Computed values

HSE06 run on Cl6 Cs1 Mn1 Sc1 (P312) (remark: without LO-TO splitting) finished: highest zone-center phonon frequency = 319 cm⁻¹
MACE-MPA-0 (machine-learned potential) run on Mg4 S1 Se4 Zn1 (R3m) (remark: without LO-TO splitting) finished: highest zone-center phonon frequency = 359 cm⁻¹
HSE06 run on VPd3 (Pm-3m) (remark: not the ground state; doubtful; without LO-TO splitting) finished: highest zone-center phonon frequency = 197 cm⁻¹
SevenNet-l3i5 (machine-learned potential) run on Zn5Cu4 (I4/mmm) (remark: doubtful: it relaxed to a cell whose proportions differ from the given one's by over 8%; without LO-TO splitting) finished: highest zone-center phonon frequency = 194 cm⁻¹
PET-OMat-S (machine-learned potential) run on Al3 Au5 Cu1 Zr3 (Imm2) (remark: without LO-TO splitting) finished: highest zone-center phonon frequency = 234 cm⁻¹
SevenNet-0 (machine-learned potential) run on Be2 Hg1 Te4 Zn1 (P3m1) (remark: without LO-TO splitting) finished: highest zone-center phonon frequency = 450 cm⁻¹
HSE06+D3(BJ) run on 1T-PdSe2, P = 2 GPa (remark: without LO-TO splitting) finished: highest zone-center phonon frequency = 253 cm⁻¹ [lab value: PdSe2 (orthorhombic puckered pentagonal layered, Pbca) at ambient pressure: highest zone-centre phonon = 271.5 cm⁻¹ (300 K, Raman)]
r2SCAN run on ordered CdS0.6Se0.4 (R3m) (remark: without LO-TO splitting) finished: highest zone-center phonon frequency = 291 cm⁻¹
PET-OMat-S (machine-learned potential) run on Ga2GeSe (I-42d), at 4 GPa (remark: without LO-TO splitting) finished: highest zone-center phonon frequency = 300 cm⁻¹
PBEsol run on ThCr2Si2-type SrCo2Si2, +1% biaxial (001) strain at constant perpendicular cell length (remark: without LO-TO splitting) finished: highest zone-center phonon frequency = 387 cm⁻¹
r2SCAN run on ordered RbCl0.25Br0.75 (Pm-3m), -1.2% axial strain in the [110] direction (remark: without LO-TO splitting) finished: highest zone-center phonon frequency = 101 cm⁻¹
PBEsol run on chalcopyrite CuInTe2, -1% axial strain in the [100] direction (remark: without LO-TO splitting) finished: highest zone-center phonon frequency = 182 cm⁻¹
PBEsol run on InGaMo2O8 (P-3m1) (remark: without LO-TO splitting) finished: highest zone-center phonon frequency = 980 cm⁻¹
r2SCAN run on ordered Ba0.5Ca0.5Y2 (P4/mmm) (remark: without LO-TO splitting) finished: highest zone-center phonon frequency = 162 cm⁻¹
PBEsol run on As2 Mg1 Sn1 (Pna2_1) (remark: without LO-TO splitting) finished: highest zone-center phonon frequency = 285 cm⁻¹
r2SCAN run on Se1 Ti1 (P-6m2) (remark: without LO-TO splitting) finished: highest zone-center phonon frequency = 286 cm⁻¹
PBEsol run on Nb4Ni (Fmmm), at 12 GPa (remark: without LO-TO splitting) finished: highest zone-center phonon frequency = 279 cm⁻¹
r2SCAN run on ordered Mg0.5Zn0.5Lu (P4/mmm) (remark: without LO-TO splitting) finished: highest zone-center phonon frequency = 229 cm⁻¹
PBEsol run on alpha-CdP2, -1.5% axial strain in the [010] direction (remark: without LO-TO splitting) finished: highest zone-center phonon frequency = 461 cm⁻¹ [lab value: unstrained CdP2 (P43212): highest zone-centre phonon = 465.7 cm⁻¹ (single crystal, infrared reflectance)]
HSE06 run on Co2 Fe1 Pb1 (Fm-3m) (remark: without LO-TO splitting) finished: highest zone-center phonon frequency = 189 cm⁻¹
PBEsol run on As4 Cd1 Sn2 Zn1 (I-4), P = 4.5 GPa (remark: without LO-TO splitting) finished: highest zone-center phonon frequency = 255 cm⁻¹
LDA run on Ag1 In2 (Fm-3m) (remark: without LO-TO splitting) finished: highest zone-center phonon frequency = 140 cm⁻¹
HISS run on In1 Rh2 Ti1 (Fm-3m) (remark: without LO-TO splitting) finished: highest zone-center phonon frequency = 220 cm⁻¹
MACE-MPA-0 (machine-learned potential) run on GaTeS (Cmcm), at 4.5 GPa (remark: without LO-TO splitting) finished: highest zone-center phonon frequency = 260 cm⁻¹
LDA run on ordered Zr0.5Ti0.5Te2 (P2/m), [010]–[100] shear strain: +1.8% (remark: without LO-TO splitting) finished: highest zone-center phonon frequency = 254 cm⁻¹
r2SCAN run on Cd3 Mg2 Se6 Zn1 (P-4m2) (remark: without LO-TO splitting) finished: highest zone-center phonon frequency = 326 cm⁻¹
PET-OMat-S (machine-learned potential) run on Ti3ZnAl3Si2 (P-62m) (remark: without LO-TO splitting) finished: highest zone-center phonon frequency = 407 cm⁻¹
PBEsol run on D1a WNi4, +1% axial strain in the [100] direction (remark: without LO-TO splitting) finished: highest zone-center phonon frequency = 271 cm⁻¹
r2SCAN run on Cd2AlBiO6 (R3) (remark: without LO-TO splitting) finished: highest zone-center phonon frequency = 668 cm⁻¹
PBEsol run on In2GaAsSb2 (P3m1), -1.5% biaxial strain in the (0001) plane (remark: without LO-TO splitting) finished: highest zone-center phonon frequency = 217 cm⁻¹
r2SCAN run on Cd1 Hg2 Te4 Zn1 (P-4m2), -2% (110) biaxial strain (remark: without LO-TO splitting) finished: highest zone-center phonon frequency = 173 cm⁻¹
rev-vdW-DF2 run on O1 Zr4 (Pm-3m) (remark: without LO-TO splitting) finished: highest zone-center phonon frequency = 459 cm⁻¹